In the lab, SrTa2O6 (Pnma) shows a volume of 13.12 Å³/atom (diffraction).
Q: What does SOGGA give for tetragonal SrTa₂O₆ in #123?
A: The mean atomic volume is 14 Å³/atom.

Task: estimate the PBEsol+D3(BJ) result for orthorhombic CaCdCu₄O₆ in #25 (biaxial ε_∥ = +3%, (100) plane).
Answer: mean density of states in a window of roughly ±0.4 eV centred on E_F 0.303 states/eV per atom

Task: estimate the DFT-PBEsol result for monoclinic ordered LiAlSe₀.₅Te₁.₅ in #5.
Answer: electron band mass 0.36 m0

Task: estimate the PBEsol+D3(BJ) result for hexagonal Ba₂AgCuAs₂ in #187.
Answer: mean atomic volume 24 Å³/atom